Task: estimate the DFT-r2SCAN result for tetragonal Ti3Re2Pd (space group P4/mmm).
Answer: bulk modulus 209 GPa

Q: What does DFT-r2SCAN give for Zr3Sn4Sb2 (space group C2)?
A: The bulk modulus is 96 GPa.

Task: estimate the DFT-r2SCAN result for grattarolaite (Fe3O3(PO4)).
Answer: bulk modulus 155 GPa

Task: estimate the r2SCAN+rVV10 result for orthorhombic silicon(II) sulfide (SiS) (space group Cmc21).
Answer: bulk modulus 31 GPa

Q: What does r2SCAN+rVV10 give for monoclinic sodium phosphanide (NaPH2) (space group C2/c)?
A: The bulk modulus is 19 GPa.

Q: What does DFT-r2SCAN give for Ti2ZnC MAX phase?
A: The bulk modulus is 133 GPa.

Task: estimate the DFT-r2SCAN result for tetragonal Zr2SiSb3 (space group P-4m2).
Answer: bulk modulus 101 GPa

Q: What does DFT-r2SCAN give for rhombohedral Hf2Mn3Ir (space group R-3m)?
A: The bulk modulus is 139 GPa.

Q: What does r2SCAN+rVV10 give for rhombohedral distrontium nitride (Sr2N) (space group R-3m)?
A: The bulk modulus is 28 GPa.
When it is measured, the bulk modulus is 33 GPa (synchrotron powder XRD in a diamond-anvil cell at room temperature).

Task: estimate the DFT-r2SCAN result for rhombohedral Y8P3S4 (space group R-3m).
Answer: bulk modulus 87 GPa

Q: What does DFT-r2SCAN give for MnFe6Si (space group Cmmm)?
A: The bulk modulus is 163 GPa.

Task: estimate the DFT-r2SCAN result for rhombohedral Nd2Fe15Co2 (space group R-3m).
Answer: bulk modulus 131 GPa

Q: What does DFT-r2SCAN give for tetragonal SrGe3 (space group I4/mmm)?
A: The bulk modulus is 50 GPa.

Task: estimate the DFT-r2SCAN result for orthorhombic CuMnVO4 (space group Cmcm).
Answer: bulk modulus 123 GPa

Task: estimate the DFT-r2SCAN result for monoclinic Fe3Ni6Zn (space group P21/m).
Answer: bulk modulus 190 GPa

Task: estimate the DFT-r2SCAN result for tetragonal NbNiGe2 (space group P4/nmm).
Answer: bulk modulus 164 GPa

Task: estimate the r2SCAN+U result for trigonal Li2BaMnV2O8 (space group P-3).
Answer: bulk modulus 84 GPa

Task: estimate the DFT-r2SCAN result for monoclinic TaSb3O8 (space group Pc).
Answer: bulk modulus 91 GPa

Q: What does DFT-r2SCAN give for hexagonal Ba3As2P (space group P-62m)?
A: The bulk modulus is 37 GPa.

Task: estimate the DFT-r2SCAN result for orthorhombic Lu5Ge4 (space group Cmce).
Answer: bulk modulus 81 GPa

Q: What does DFT-r2SCAN give for trigonal Cr5S6?
A: The bulk modulus is 82 GPa.

Q: What does DFT-r2SCAN give for Pt7CdSi2 (space group I4/mmm)?
A: The bulk modulus is 217 GPa.

Task: estimate the r2SCAN+U result for KNaMnO2 (space group Cccm).
Answer: bulk modulus 57 GPa

Q: What does DFT-r2SCAN give for orthorhombic ordered In0.5Al0.5N (space group Pna21)?
A: The bulk modulus is 174 GPa.